HgIn4As4Te (space group R3m) by DFT-r2SCAN => mean atomic volume 30 Å3/atom
cinnabar-type HgTe, -3.6% uniaxial strain along [0001], other dimensions held by DFT-PBEsol => median optical transition energy E_med 2.148 eV, ΔE vs. the undeformed cell 7.215 meV/atom, longitudinal stress in uniaxial tension (+) or compression (−) -2.174 GPa
AgEuSeF (space group P4/nmm) by DFT-r2SCAN => theoretical energy band gap 0.0 eV [experiment: band gap = 2.11 eV (powder, diffuse reflectance spectroscopy)]
Ca2Au2Cu3 (space group C2/m) by PET-MAD-S 1.6 (machine-learned potential) => E_f -0.4 eV per atom